PBE run on Nb2Ni2GeSi3 [Pm, no. 6] finished: DOS near E_F (about ±0.2 eV) = 0.458 states/eV per atom
LDA run on AgMg3 [P63/mmc, no. 194] (remark: doubtful) finished: DOS near E_F (about ±0.2 eV) = 0.287 states/eV per atom
PBE run on CoNi2Ge6 [P-3m1, no. 164] finished: DOS near E_F (about ±0.2 eV) = 0.376 states/eV per atom
PBEsol run on HfTiNb2N4 [P2/m], -2% uniaxial strain along [010] finished: DOS near E_F (about ±0.2 eV) = 0.407 states/eV per atom, strain energy = 5.187 meV/atom, uniaxial stress σ (positive in tension) = -7.694 GPa
PBEsol run on NbTaRuCo5 [Pmm2, no. 25], under 5 GPa finished: DOS near E_F (about ±0.2 eV) = 0.975 states/eV per atom
r2SCAN run on Cu3In [Pm-3m], on the lattice of Ag3In finished: DOS near E_F (about ±0.2 eV) = 0.335 states/eV per atom, mean magnitude of the group velocity on the Fermi surface = 11.26 10⁵ m/s
PBEsol run on Ba2ZrTe4 [I4/mmm, no. 139] (remark: doubtful) finished: DOS near E_F (about ±0.2 eV) = 0.120 states/eV per atom
r2SCAN run on AuAg2Bi [P-6m2, no. 187] finished: DOS near E_F (about ±0.2 eV) = 0.321 states/eV per atom
r²SCAN+D3(BJ) run on AlBP2 [P-3m1, no. 164] finished: DOS near E_F (about ±0.2 eV) = 0.300 states/eV per atom
PBEsol run on Au3Zn [Pm-3m, no. 221] finished: DOS near E_F (about ±0.2 eV) = 0.320 states/eV per atom, mean magnitude of the group velocity on the Fermi surface = 9.727 10⁵ m/s
LAK run on TiMoS4 [P-6m2, no. 187] (remark: doubtful: the average over energy may be far from the value at the Fermi level itself, and can even change the other way) finished: DOS near E_F (about ±0.2 eV) = 0.138 states/eV per atom
PBE run on NiSi [Pmmn, no. 59] finished: DOS near E_F (about ±0.2 eV) = 0.292 states/eV per atom, mean magnitude of the group velocity on the Fermi surface = 5.719 10⁵ m/s, energy difference ΔE with respect to the Pnma phase = 47.33 meV/atom
WC run on Ti5RuAlC3 [R3m, no. 160] finished: DOS near E_F (about ±0.2 eV) = 0.428 states/eV per atom
MS2 run on Li2AuGa [F-43m, no. 216], under 15 GPa finished: DOS near E_F (about ±0.2 eV) = 0.258 states/eV per atom, mean magnitude of the group velocity on the Fermi surface = 11.32 10⁵ m/s
AM05 run on MnBi [P63/mmc, no. 194] finished: DOS near E_F (about ±0.2 eV) = 0.532 states/eV per atom, mean magnitude of the group velocity on the Fermi surface = 5.191 10⁵ m/s, spin polarisation near the Fermi level = -0.09 %, largest local spin magnetic moment μ_spin = 3.382 μ_B [expt.: ordered moment = 3.9 μB (for Mn, at 5 K, by neutron diffraction, on a single crystal)]
revPBE run on Mo2P [I41/amd, no. 141] finished: DOS near E_F (about ±0.2 eV) = 1.375 states/eV per atom
r2SCAN run on cubic BaMoO3 finished: DOS near E_F (about ±0.2 eV) = 0.381 states/eV per atom
LDA run on MnS [P63/mmc], at 20 GPa finished: DOS near E_F (about ±0.2 eV) = 0.388 states/eV per atom, mean magnitude of the group velocity on the Fermi surface = 2.776 10⁵ m/s, largest local spin magnetic moment μ_spin = 2.547 μ_B [expt.: MnS (α, Fm-3m) at ambient pressure: ordered moment = 5 μB (for Mn, low temperature, neutron diffraction)]
PBE run on half-Heusler ErNiSb (remark: doubtful) finished: DOS near E_F (about ±0.2 eV) = 5.635 states/eV per atom, spin polarisation near the Fermi level = -95.35 %
rSCAN run on InAuSb2 [P3m1, no. 156] finished: DOS near E_F (about ±0.2 eV) = 0.517 states/eV per atom, mean magnitude of the group velocity on the Fermi surface = 6.684 10⁵ m/s
PBE run on TaW [P2/m, no. 10] finished: DOS near E_F (about ±0.2 eV) = 0.775 states/eV per atom
PBEsol run on SrZn2Sb2 [P-3m1, no. 164] finished: DOS near E_F (about ±0.2 eV) = 0.043 states/eV per atom
WC run on Ni4MnCu3 [I4/mmm, no. 139] finished: DOS near E_F (about ±0.2 eV) = 0.963 states/eV per atom, spin polarisation near the Fermi level = -21.25 %, largest local spin magnetic moment μ_spin = 3.224 μ_B
r2SCAN run on AuAgSn3 [C2], +4.5% uniaxial strain along [100], other dimensions held finished: DOS near E_F (about ±0.2 eV) = 0.377 states/eV per atom, uniaxial stress σ (positive in tension) = 3.219 GPa
LAK run on Ge5C [P3m1, no. 156] finished: DOS near E_F (about ±0.2 eV) = 0.080 states/eV per atom
PBE run on Cd3PbS4 [Pm-3m, no. 221] finished: DOS near E_F (about ±0.2 eV) = 0.136 states/eV per atom
LDA run on CdSiSe2 [P-6m2], -2% uniaxial strain along [0001] finished: DOS near E_F (about ±0.2 eV) = 0.297 states/eV per atom, strain energy = 2.071 meV/atom, uniaxial stress σ (positive in tension) = -1.122 GPa
PBEsol run on Ni2Cu3 [C2/m, no. 12], +2% (001) biaxial strain (remark: doubtful) finished: DOS near E_F (about ±0.2 eV) = 0.772 states/eV per atom
PBE run on TiPtNi2Si4 [Pm, no. 6], +1.6% biaxial strain in (001), no Poisson relaxation finished: DOS near E_F (about ±0.2 eV) = 0.360 states/eV per atom, strain energy = 6.611 meV/atom, average in-plane normal stress (+ tensile, − compressive) = 4.525 GPa
PBE run on VPtNi [C2/c, no. 15], +1.2% (001) biaxial strain finished: DOS near E_F (about ±0.2 eV) = 0.774 states/eV per atom
r²SCAN+D3(BJ) run on TaMoS3Se [P3m1, no. 156], -0.5% (0001) biaxial strain finished: DOS near E_F (about ±0.2 eV) = 0.408 states/eV per atom
r2SCAN run on LaAuCoGe2 [I-4m2, no. 119] finished: DOS near E_F (about ±0.2 eV) = 0.298 states/eV per atom, spin polarisation near the Fermi level = -2.11 %, largest local spin magnetic moment μ_spin = 1.699 μ_B